Computed values

formula, symmetry, case, method, remark, result, observed
NbSi3CGe3, Amm2, -, PET-OMAD-S (machine-learned potential), -, volume 15.4 Å3/atom, -
MoSi2-type PdTi2, -, -, GGA-PBEsol, -, elastic constant C13 128.3 GPa; elastic constant C33 192.8 GPa; elastic constant C44 92.92 GPa; Poisson's ratio ν_H in the Hill approximation 0.308; isotropic aggregate V_P 5.851 km/s; polycrystalline transverse sound velocity 3.081 km/s, -
VKF2Cl2, P4/mmm, -, HSE03, -, maximum site-projected spin moment 1.646 Bohr magnetons, -
ZrBa6Se8, Fm-3m, -, GGA-PBEsol, -, theoretical VBM–CBM gap 1.84 eV, -
Ta10MoW, C2/m, +0.75% biaxial strain in the (001) plane, GGA-PBEsol, -, softest optical mode frequency at q = 0 (negative if unstable) 67.61 cm^-1, -
YCuSe2, P2/m, -, r²SCAN, -, formation energy -1.44 eV atom⁻¹, -
SnCuNiMg, F-43m, -, BEEF-vdW, -, elastic constant C44 64.14 GPa; Poisson's ratio ν_H in the Hill approximation 0.327; isotropic aggregate V_P 4.448 km/s; polycrystalline transverse sound velocity 2.256 km/s; elastic-constant Debye temperature T_D 300.4 K, -
InHgPSe, R3m, -, r²SCAN, doubtful: the gap is so narrow that the bands may be inverted, electron band mass 0.03 m_0, -
La2CN2O2, P-3m1, -, GGA-PBEsol, doubtful, electron band mass 1.37 m_0, -
Sn5Ge2Si3, Imm2, -0.8% biaxial strain in the (100) plane, GGA-PBEsol, -, softest optical mode frequency at q = 0 (negative if unstable) 27.27 cm^-1, -
CsScO2, R-3m, -, SG4, -, volume 15.8 Å3/atom, -
IrV3Zr2, R-3m, -, GGA-PBEsol, -, elastic constant C33 302.4 GPa; elastic constant C44 77.85 GPa; orientationally averaged unscreened plasma frequency 3.215 eV; ω_p (basal plane) 3.122 eV; intraband plasma energy for polarisation parallel to the c axis 3.392 eV; (ρλ)_avg over directions 17.92 10⁻¹⁶ Ω m², -
Ba2CaScSb2, P-4m2, -, HSE, -, theoretical VBM–CBM gap 0.00 eV, -
Nb2GaC MAX phase, P63/mmc, -, PBEsol+DMFT, -, largest long-lived d-shell local moment in the paramagnetic state 0.068 Bohr magnetons; largest instantaneous d-shell moment m_inst 1.694 Bohr magnetons; m*/m_band 1.082, -
Pd3Ti3GeSi2, P-62m, -, OFR2, -, volume 14.9 Å3/atom, -
Cd5S4Se, Cm, -, GGA-PBEsol, -, softest optical mode frequency at q = 0 (negative if unstable) 40.20 cm^-1, -
PbW4La2SiGe2C2, I4mm, -, LAK, -, density of states within about 0.4 eV of the Fermi energy 0.397 states/eV per atom, -
ordered Ba0.8Sr0.2Te, R-3m, -, rev-vdW-DF2, doubtful: it includes the strain energy of another functional's geometry, formation energy -1.83 eV atom⁻¹, -
Si4C3Ge, I-42m, at a pressure of 2.5 GPa, HSE, -, relative change in volume ΔV/V_0 -1.389 %, -
Cu2Ca2PAs, P-6m2, -, PET-OMAD-S (machine-learned potential), -, formation energy -0.86 eV atom⁻¹, -
Cu2RbCs3P2, Pm, "-3.6% biaxial strain in (100), no Poisson relaxation", GGA-PBEsol, doubtful, static ε_r 12.8, -
PbMg2SiSb4, I-4, "+1.6% biaxial strain in (001), no Poisson relaxation", HSE, -, theoretical VBM–CBM gap 0.67 eV, -
LuNaS2, R-3m, (0001) plane strained biaxially by -3%, GGA-PBEsol, -, volume 20.3 Å3/atom, "unstrained LuNaS2 (R-3m): volume 21.49 Å³/atom (293 K, diffraction)"
L12 TiNi3, Pm-3m, -, optB88-vdW, without LO-TO splitting, highest-frequency Γ mode without LO–TO splitting 266 cm^-1, -
R-Nb2O5, C2/m, -1% uniaxial strain parallel to [001], HSE, without LO-TO splitting, highest-frequency Γ mode without LO–TO splitting 838 cm^-1, "unstrained Nb2O5 (N, C2/m): highest zone-centre phonon 995 cm⁻¹ (298 K)"
ZrRh2Pd, P4/mmm, -, GGA-PBEsol, -, softest optical mode frequency at q = 0 (negative if unstable) 152.8 cm^-1; phonon-limited basal-plane resistivity at 300 K 13.24 μΩ·cm; phonon-induced electrical resistivity in the c direction at 300 K 13.42 μΩ·cm; electron-phonon coupling parameter 0.322; electronic mean free path at T = 300 K 6.999 nm, -
PtNi2Te6, R-3, -, GGA-PBEsol, -, density of states within about 0.4 eV of the Fermi energy 0.498 states/eV per atom; G_H 33.05 GPa; VRH-averaged elastic modulus E 84.72 GPa; highest Γ-point phonon frequency of the simulation cell 220.8 cm^-1; alloy formation enthalpy from the P-3m1 parent compounds PtTe2 and NiTe2 5.866 meV/atom; Poisson's ratio ν_H in the Hill approximation 0.281, -
MgCdZnS3, P3m1, -, r²SCAN, -, volume 22.5 Å3/atom, -
ZrTiGe, Pmm2, -, HSE, -, theoretical VBM–CBM gap 0.00 eV, -
B2PN, I-42d, -, GFN1-xTB (tight binding), -, volume 8.7 Å3/atom, -
θ-Al2O3, -, -1% uniaxial strain parallel to [010], M05-2X, -, theoretical VBM–CBM gap 10.30 eV, "unstrained Al2O3 (θ, C2/m): band gap 7.4 eV"
Al8PAs6Sb, R3m, -, GGA-PBEsol, -, volume 23.3 Å3/atom, -